| Crystal | Symmetry | Case | observed | Method | Remark | Result |
|---|---|---|---|---|---|---|
| Ni2ZnGa | Pmm2 | - | - | DFT (r2SCAN) | - | density ρ 7.57 g/cm³; formation energy ΔE$_{cp}$ relative to the most competing phases 94 meV/atom; cohesive energy E$_c$ 3.63 eV per atom; density of states at the Fermi energy 0.44 per eV per atom |
| ordered Ga₀.₅Al₀.₅SiSe | P3̄m1, No. 164 | (0001) facet | - | r2SCAN+D4 | - | surface energy per unit area 0.11 J/m2 |
| vacancy-ordered double perovskite Cs$_2$SnCl$_6$ | - | - | optical gap 4.89 eV (powder, diffuse reflectance) | DFT (r2SCAN) | - | calculated smallest direct band-gap energy E$_g$,dir 3.19 eV |
| Mg2AsI6Br | P-3 | - | - | hybrid DFT (HSE06) | - | ΔH$_f$ -0.87 eV per atom |
| Sr$_2$TiWO$_6$ | Fm$\bar{3}$m, No. 225 | - | - | r2SCAN, from the optical spectrum | - | plasma frequency of the Drude term 4.58 eV |
| Lu$_2$Au$_3$Al$_5$ | Cmc2$_1$, No. 36 | - | - | DFT (r2SCAN) | - | bulk modulus B 111 GPa |
| SrCaN4 | P4/mmm | - | - | DFT (r2SCAN) | - | shear modulus G 23 GPa; Young's modulus E 62 GPa |
| CaZn$_2$Ge$_2$ | C2/m, No. 12 | - | - | DFT (r2SCAN) | - | magnetization M 0.00 μB per atom |
| TiMo$_2$C$_2$ | P$\bar{3}$m1, No. 164 | (10$\bar{1}$2) surface plane | - | DFT (r2SCAN) | - | work function Φ 4.18 eV |
| AgGaOS | P2$_1$/c, No. 14 | - | - | TASK | - | calculated energy difference ΔE$_g$ between the smallest direct and fundamental band gaps in TASK 0.12 eV |
| HfGe4S6 | P-1 | - | - | an optimally tuned hybrid (PBE-based, with a spin-orbit correction) | - | calculated smallest vertical gap minus fundamental gap at the optimally tuned hybrid level 0.17 eV |
| WO$_3$ | P6cc, No. 184 | temperature: 300 | - | DFT (r2SCAN) | - | largest principal value of the r2SCAN BTE lattice thermal conductivity tensor at 300 K 8.74 W/m-K; lattice contribution to the thermal conductivity at 300 K (directional average, single isotope per element, r2SCAN + BTE) 4.45 W/m-K; r2SCAN BTE 4ph share of heat-carrying phonon scattering at T = 300 K 8.2 %; Λ at κ$_{cum}$/κ$_L$ = 0.5 (r2SCAN phonon BTE, 300 K) 14.2 nm; κ$_{ph}$,a (300 K, r2SCAN BTE) 2.17 W/m-K; phonon thermal conductivity along b at 300 K from r²SCAN Boltzmann transport calculations 2.17 W/m-K |
| AlSbO$_4$ | Pbcn, No. 60 | - | - | hybrid DFT (HSE06) | - | calculated band gap 3.34 eV |
| CaMgSn$_3$O$_8$ | P6$_3$mc, No. 186 | temperature: 300 | - | hybrid DFT (HSE06) | - | lattice contribution to the thermal conductivity at 300 K, maximum over all directions (Boltzmann transport, HSE06) 12.38 W/m-K; average lattice thermal conductivity without isotope scattering at 300 K from the Boltzmann transport equation using HSE06 10.55 W/m-K; Γ$_{4ph}$/Γ$_{total}$ of heat-carrying modes (300 K, BTE, HSE06) 3.1 %; phonon mean free path at which the normalized cumulative κ$_L$ reaches 0.5 (BTE with HSE06, T = 300 K) 92.6 nm; κ$_L$ along a at 300 K (HSE06, BTE) 12.38 W/m-K; lattice thermal conductivity along the b axis at 300 K from the Boltzmann transport equation with HSE06 12.38 W/m-K |
| Ti$_3$ON$_3$ | I$\bar{4}$3m, No. 217 | - | - | DFT (r2SCAN) | - | ΔH$_f$ -2.08 eV per atom |
| Ta$_4$SiAs$_3$ | Pmm2, No. 25 | (012) surface plane | - | r2SCAN+rVV10 | - | surface energy per unit area 2.29 J/m2 |
| PtI2 | Cmce | - | - | HSEsol | - | V/N 34.8 A^3/atom |
| RaBa$_2$SrCe$_4$As$_8$ | C2/m, No. 12 | - | - | DFT (r2SCAN) | - | ΔH$_f$ -1.46 eV per atom |
| Cu$_2$O | C2/m, No. 12 | - | Cu2O (Pn-3m): linear thermal expansion coefficient 0.23 10⁻⁶/K (283 K); Cu2O (cubic, Pn-3m): Grüneisen parameter 0.235 (from measured expansion, bulk modulus and heat capacity) | a learned potential, quasi-harmonic to first order, on a structure that the potential relaxed and DFT didn't | - | average linear thermal expansion coefficient at 300 K (machine-learning potential) 0.5 10⁻⁶/K; MLIP-predicted mean CLTE, 300 K to 1000 K 1.8 10⁻⁶/K; Grüneisen parameter γ at 300 K (MLIP) 0.050; constant-volume temperature derivative of pressure at 300 K from a machine-learned force field 0.13 MPa/K |
| V$_2$N | P4$_2$/mnm, No. 136 | - | - | DFT (r2SCAN) | the magnetic order is undecided | maximum local magnetic moment 0.18 Bohr magnetons; spontaneous magnetization 0.00 T; magnitude of the spin polarisation P at the Fermi energy 0.00 %; energy of the lowest non-ferromagnetic order relative to the ferromagnetic state 0.0 meV per magnetic atom |
| Mg$_5$ZrTa$_2$N$_8$ | P1, No. 1 | - | - | hybrid DFT (HSE06) | - | calculated band gap 2.34 eV |
| NaMn$_2$Ge$_2$ | I4/mmm, No. 139 | - | - | DFT (r2SCAN) | - | magnetization M 0.00 μB per atom |
| ReBO4 | I41/amd | - | - | DFT (r2SCAN) | - | ΔH$_f$ -1.75 eV per atom |
| ZnBeSe2 | I-42d | temperature: 300, grain: 20 | - | r2SCAN+rVV10 | - | largest principal value of the r2SCAN BTE lattice thermal conductivity tensor at 300 K 18.75 W/m-K; lattice contribution to the thermal conductivity at 300 K (directional average, single isotope per element, r2SCAN + BTE) 19.97 W/m-K; r2SCAN BTE 4ph share of heat-carrying phonon scattering at T = 300 K 8.0 %; Λ at κ$_{cum}$/κ$_L$ = 0.5 (r2SCAN phonon BTE, 300 K) 175.5 nm; κ$_{ph}$,a (300 K, r2SCAN BTE) 18.75 W/m-K; phonon thermal conductivity along b at 300 K from r²SCAN Boltzmann transport calculations 18.75 W/m-K |